Simulation summary

Cs2NaTiBr6 [Fm-3m, cubic], (110) surface, 7.7 Å thick | DFT (PBEsol) | maximum spin magnetic moment on a single atom 0.858 μ_B
AgHgSBr [Pmma, orthorhombic], P_{S}, 1/8 substitution | hybrid DFT (HSE06) (remark: doubtful: it includes the strain energy of another functional's geometry) | substitutional energy 1.69 eV
G-phase Ti6Ni7Al16, Sn_{Al} (12-fold site), 1/16 substitution | DFT (LDA) (remark: doubtful: it includes the strain energy of another functional's geometry) | substitutional energy 1.01 eV
RaGaAs [P3m1, trigonal] | DFT (PBEsol) | bulk elastic modulus 40 GPa
Ag2SbTe2Se [Cm, monoclinic] | DFT (PBEsol) | average DOS within approximately ±0.4 eV of the Fermi level 0.586 states/eV per atom
Ti5C4N [R-3m, rhombohedral], P_{N}, 1/4 substitution | SG4 (remark: doubtful: it includes the strain energy of another functional's geometry) | substitutional energy 3.25 eV
PtTeSe4 [C2/m], sheet, 2 layers | rVV10 | ionisation energy 5.23 eV
CsAgSe4 [P212121, orthorhombic], (001) surface, 13.9 Å thick | hybrid DFT (HSE06) | calculated minimum direct band gap 2.049 eV; vs expt.: bulk CsAgSe4 (P212121): band gap 1.63 eV (optical diffuse reflectance)
Sc2ZrN3 [P-3m1, trigonal], Pb_{Zr}, 1/4 substitution | hybrid DFT (HSE06) | average DOS within approximately ±0.4 eV of the Fermi level 0.126 states/eV per atom
W6Fe7 [R-3m], (10-11) surface, 12.0 Å film | DFT (PBEsol) | magnetic moment per atom 0.46 μB per atom
Hf2WSi3C6 [P3m1, trigonal], Ga_{Si} (site 2 of 3), 1/9 substitution | hybrid DFT (HSE06) | average DOS within approximately ±0.4 eV of the Fermi level 0.098 states/eV per atom
AsTe2 [P-3m1, trigonal] | DFT (PBEsol) | mean atomic volume 27.0 Å³ per atom
Hf2Cu2Ga [P4/mbm, tetragonal] | DFT (PBEsol) | ΔEf -0.30 eV atom⁻¹
Ta2SnO6 [C2/c] | hybrid DFT (HSE06) | ΔEf -2.58 eV atom⁻¹
Ta2InSe2S2 [Cm, monoclinic] | r2SCAN+SOC | average DOS within approximately ±0.4 eV of the Fermi level 0.375 states/eV per atom
L10 FePt [P4/mmm, tetragonal] | PBEsol+SOC | average DOS within approximately ±0.4 eV of the Fermi level 0.833 states/eV per atom | maximum spin magnetic moment on a single atom 2.917 μ_B | maximum magnitude of the site-projected orbital moment 0.065 μ_B; vs expt.: ordered moment 2.8 μB (for Fe, by neutron diffraction, on a bulk sample)
V5Pd [C2/m, monoclinic] | hybrid DFT (HSE06) | calculated Eg 0.00 eV
SrV3O7 [Pmmn, orthorhombic], Ta_{V} (9-fold site), 1/12 substitution | N12-SX | calculated max. energy gap near EF 2.670 eV | calculated HOMO-LUMO gap 0.874 eV | net spin magnetisation per cell 12 μ_B | maximum spin magnetic moment on a single atom 1.058 μ_B
Mn4ZnN3 [P63/mmc, hexagonal], O_{N} (site 1 of 2), x_O = 16.7% | DFT (LDA) | average DOS within approximately ±0.4 eV of the Fermi level 0.623 states/eV per atom | spin polarization around the Fermi energy 8.83 % | net spin magnetisation per cell 24.46 μ_B | maximum spin magnetic moment on a single atom 3.687 μ_B
CaAu8Al4 [C2/m, monoclinic], In_{Al}, 1/8 substitution | DFT (r2SCAN) | a-axis lattice constant 10.72 Å | unit-cell parameter b 9.105 Å | c-axis lattice parameter 5.665 Å | average bond length at the dopant site (10 nearest neighbors) 2.844 Å | per-atom volume change ΔV/V0 2.217 %
YB4 [P4/mbm, tetragonal], In_{Y}, 1/8 substitution | hybrid DFT (HSE06) | average DOS within approximately ±0.4 eV of the Fermi level 0.106 states/eV per atom
V6WO12 [R-3, rhombohedral] | DFT (r2SCAN) | average DOS within approximately ±0.4 eV of the Fermi level 0.297 states/eV per atom | spin polarization around the Fermi energy 99.84 % | maximum spin magnetic moment on a single atom 1.603 μ_B
RhSn2 [I4/mcm, tetragonal], (101) surface, 10.6 Å thick | BEEF-vdW (remark: doubtful: it includes the strain energy of another functional's geometry) | surface energy per unit area 0.80 J/m2
MgScZn3 [Cmcm], (001) surface, 4.3 Å film | DFT (r2SCAN) | surface energy per unit area 1.29 J/m2
Nb3Rh7 [P-1, triclinic], neutral Nb_{Rh} (site 1 of 4), cell size N_atoms = 30 | HISS | average DOS within approximately ±0.4 eV of the Fermi level 0.467 states/eV per atom
BaAu2SnS4 [I222, orthorhombic], (010) surface, 7.7 Å thick | r2SCAN+SOC | calculated Eg 2.24 eV
rutile-type CrO2, (100) surface, 11.0 Å thick | DFT (PBEsol) | magnetic moment per atom 0.67 μB per atom
CaCu4Zn4 [I4/m, tetragonal], (101) surface, 7.6 Å thick | HSE03 (remark: doubtful) | average DOS within approximately ±0.2 eV of the Fermi level 0.367 states/eV per atom
Mg3CdZn2Se6 [Cm, monoclinic] | LMBJ | calculated max. energy gap near EF 2.860 eV | calculated HOMO-LUMO gap 2.860 eV
Ba2MgAu3Zn4 [P-4m2, tetragonal], neutral Ba_{i}, cell size N_atoms = 30 | EV93 | average DOS within approximately ±0.4 eV of the Fermi level 0.520 states/eV per atom
Ti4Zr2Co5Rh [I4/mmm, tetragonal] | MACE-MPA-0 (machine-learned potential) | bulk elastic modulus 153 GPa
WCr [P4/nmm], (001) surface, 6.0 Å film | DFT (r2SCAN) | mean distance to the closest neighbouring atom 2.466 Å | vertical distance between the film's topmost and bottommost nuclei 4.036 Å | minimum atomic pair distance r_min 2.466 Å